TiZrGeSe6 in #146
functional: rVV10
cell volume per atom: 24.4 Å³ per atom

selenium oxydifluoride (SeOF2) in #11, at 2 GPa
functional: HSE06+BSE
exciton binding energy (lowest direct state): 2.800 eV
lowest bright exciton energy: 2.841 eV
589 nm refractive index with excitonic contributions included: 1.758

Rb2YBiTe4 in #10
functional: PET-OMat-S (machine-learned potential)
cell volume per atom: 39.1 Å³ per atom

GeSe2O8 in #12
functional: PBEsol+D3(BJ)
formation energy from the elements: -0.75 eV/atom

Mn2SnTe4 in Cmmm
functional: LDA
remark: not the ground state
cell volume per atom: 25.5 Å³ per atom

CuZn3Te4 in #215, +1% biaxial strain in the (110) plane
functional: HSE
computed energy gap: 0.00 eV

Cu2InGaTe4 in #121, +1% biaxial strain in the (001) plane
functional: r²SCAN
computed energy gap: 0.23 eV
lab value: Cu2InGaTe4 (alloy, I-42d): band gap 1.27 eV (film, optical absorption)

In2Al3N5 in #166, +2% uniaxial strain along [11-20], other dimensions held
functional: r²SCAN
elastic strain energy: 5.259 meV atom⁻¹
σ (uniaxial, tension positive): 8.605 GPa

NaHg2GaTe4 in #121
functional: GGA-PBEsol
frequency of the lowest Γ-point optical mode (negative values denote imaginary frequencies): 14.89 cm⁻¹

tungstic oxide (WO3) in #113, -0.75% biaxial strain in the (100) plane
functional: TM
avg. in-plane stress (+ = tension): -0.085 GPa

Ba4As9P3 in #1
functional: r²SCAN
effective mass of electrons: 0.66 m_0

Ga2SbP in #122
functional: HSE
remark: without LO-TO splitting
maximum zone-center phonon frequency (no LO-TO splitting): 360 cm⁻¹

BaSrO4 in Pmmm, 1 + 1 superlattice
functional: GGA-PBEsol
formation energy from the elements: -1.92 eV/atom

LiTiPtIn in F-43m
functional: PBE0
computed direct band gap: 2.584 eV

Ta2MoVC4 in #25
functional: optPBE-vdW
density of states within about 0.2 eV of the Fermi energy: 0.814 states/eV per atom

Au2GeS3 in Cc
functional: GGA-PBEsol
mean bond length between the Au site and its 4 nearest neighbours: 2.564 angstrom

LaCuSi in P63/mmc, -1.5% uniaxial strain along [11-20]
functional: PET-OMat-S (machine-learned potential)
elastic strain energy: 1.812 meV atom⁻¹
σ (uniaxial, tension positive): -1.726 GPa

In3Ga2Bi5 in #160, on the lattice of In3Ga2Sb5
functional: HSE
computed energy gap: 0.00 eV

Sc2GaP in #63, +0.5% biaxial strain in the (001) plane
functional: optPBE-vdW
cell volume per atom: 19.8 Å³ per atom

Sr4OSe3 in #47
functional: r²SCAN+D3(BJ)
remark: doubtful
effective mass of electrons: 0.46 m_0

LuOsH6 in R-3m
functional: SCAN+rVV10
formation energy from the elements: -0.17 eV/atom

GeSi3 in #59, +1.5% biaxial strain in the (001) plane
functional: MACE-MPA-0 (machine-learned potential)
elastic strain energy: 3.610 meV atom⁻¹
avg. in-plane stress (+ = tension): 1.812 GPa

Rb2LaBiTe4 in #10
functional: HSE
formation energy from the elements: -1.18 eV/atom

Li2HgSiSe2Te2 in #42
functional: GGA-PBEsol
frequency of the lowest Γ-point optical mode (negative values denote imaginary frequencies): 25.02 cm⁻¹

W in Pm-3n, -1.2% biaxial strain in the (110) plane
functional: MACE-MPA-0 (machine-learned potential)
remark: without LO-TO splitting
maximum zone-center phonon frequency (no LO-TO splitting): 201 cm⁻¹

RbScC2S4O2 in #2
functional: r²SCAN+D3(BJ)-ATM
remark: doubtful
harmonic mean of the directional hole effective masses: 1.109 m_0

SrMg4Sc in #216, +2.4% uniaxial strain along [110]
functional: r²SCAN
frequency of the lowest Γ-point optical mode (negative values denote imaginary frequencies): 110.3 cm⁻¹

HgSnS in #31
functional: GGA-PBEsol
remark: doubtful: the gap is so narrow that the bands may be inverted
effective mass of electrons: 0.25 m_0

MnRuPdAl in #216
functional: PET-OMat-S (machine-learned potential)
remark: not the ground state
cell volume per atom: 14.0 Å³ per atom

Cd2SrWO6 in C2/m
functional: GGA-PBEsol
harmonic mean of the directional hole effective masses: 2.080 m_0
Hill-averaged shear modulus GH: 36.81 GPa
VRH Young's modulus: 100.1 GPa
VRH Poisson's ratio: 0.360
aggregate compressional wave velocity VP: 4.837 km/s

In3AlN3Sb in #156
functional: r²SCAN
formation energy from the elements: -0.06 eV/atom

GaAl2P2As in #119
functional: PBEsol+D3(BJ)
bulk modulus K: 87 GPa